## magnesium mercury selenide (MgHg2Se3) (Imm2)
AMSET without the carriers' screening of phonons (r2SCAN's bands fitted to HSE06's, with spin-orbit coupling) results
fraction of hole scattering due to polar phonons in the pure crystal at 600 K: 96 %
thermoelectric power factor (PF) anisotropy ratio, best/worst axis, with hole doping optimized for the best axis (AMSET, T = 600 K): 2.0
peak thermoelectric power factor (PF) for holes along the most favorable axis calculated with AMSET at 600 K: 12.8 μW/(cm K²)
AMSET electrical conductivity at 600 K for a hole concentration of 10¹⁹ cm⁻³: 12 S/cm
hole mobility at p = 10¹⁹ cm⁻³ and 600 K (AMSET): 7 cm2/V·s

## intermetallic YHfNi (Cmcm)
r2SCAN+rVV10 results
highest magnetic moment on any atom: 0.23 μB
volume magnetization μ_0M: 0.00 T
abs((N_↑ − N_↓)/(N_↑ + N_↓)) at E_F: 0.00 %
energy by which FM order is favored over the best competing order: -5 meV per magnetic atom

## calcium bromide (CaBr4) (P-1), (111) surface
r²SCAN results
specific surface energy: 0.12 J/m²

## wurtzite lanthanum nitride(0001) (P63mc)
r2SCAN+rVV10 results
remark: may be polar
specific surface energy: 1.02 J/m²

## orthorhombic silicon diselenide, temperature: 300, grain: 1
r2SCAN+rVV10 results
largest principal value of the r2SCAN BTE lattice thermal conductivity tensor at 300 K: 15.07 W m-1 K-1
r2SCAN-BTE orientationally averaged lattice thermal conductivity at 300 K in the isotopically pure limit: 5.81 W m-1 K-1
four-phonon scattering fraction for heat-carrying modes at 300 K from the Boltzmann transport equation with r2SCAN: 19.2 %
phonon MFP at 50% of cumulative κ_L at 300 K from the Boltzmann transport equation with r2SCAN: 20.4 nm
κ_L along a at 300 K (BTE, r2SCAN): 0.71 W m-1 K-1
BTE-calculated b-direction phonon thermal conductivity κ_ph at 300 K in r2SCAN: 0.81 W m-1 K-1

## intermetallic Os2TaAl (Fm-3m), gap: HSE06, wavelength: 365, period: 100, width: 30, height: 200
r2SCAN, with independent particles results
refractive index n of the film at 365 nm: 5.51
thin-film extinction coefficient (k) at λ = 365 nm: 3.10

## bismuth rhodium selenide (BiRhSe) (P213)
r²SCAN results
E_f: -0.48 eV atom⁻¹

## tricalcium uranate (R-3)
r²SCAN results
bulk elastic modulus: 103 GPa

## K2Er2B2TeO10 (P21/c), (010) surface
r²SCAN results
specific surface energy: 0.63 J/m²

## BaSn3 (P63/mmc)
r²SCAN results
hyperbolic bandwidth: 0.56 eV
C*: 4
L* value: 81
colour coordinate a*: 4
colour coordinate b*: -3
minimum plasma energy over polarizations: 2.65 eV

## InGaSeS (P-3m1)
r2SCAN+rVV10 results
mass density: 4.81 g/cm3
energy relative to competing phases: 41 meV per atom
crystal binding energy relative to isolated atoms: 3.54 eV atom⁻¹

## copper germanium selenide (Cc)
r²SCAN results
E_f: -0.29 eV atom⁻¹
experimental value: formation enthalpy -170 kJ/mol (at 298 K, by electromotive force measurements)

## dinickel boride (I4/mcm)
linear response in r2SCAN results
electron-phonon mass enhancement parameter λ at the r2SCAN level, after any spin-orbit coupling correction: 0.21

## scandium aluminum nitride (ScAl3N4) (Amm2)
r²SCAN results
κ_L along a at 300 K (BTE, r2SCAN): 117.43 W m-1 K-1
BTE-calculated b-direction phonon thermal conductivity κ_ph at 300 K in r2SCAN: 71.88 W m-1 K-1
lattice thermal conductivity along the c axis at 300 K (BTE, r2SCAN): 70.18 W m-1 K-1
phonon MFP at 50% of cumulative κ_L at 300 K from the Boltzmann transport equation with r2SCAN: 88.1 nm
r2SCAN-BTE orientationally averaged lattice thermal conductivity at 300 K in the isotopically pure limit: 86.56 W m-1 K-1
four-phonon scattering fraction for heat-carrying modes at 300 K from the Boltzmann transport equation with r2SCAN: 2.0 %

## antiperovskite Mg3AsN (Pm-3m)
r²SCAN results
clamped-ion permittivity ε_∞ computed with the r2SCAN functional: 8.59

## intermetallic Ca2AgIn (Pmma)
r²SCAN results
mass density: 4.72 g/cm3
energy relative to competing phases: 17 meV per atom
crystal binding energy relative to isolated atoms: 2.79 eV atom⁻¹
total density of states (TDOS) at E_F: 0.57 per eV per atom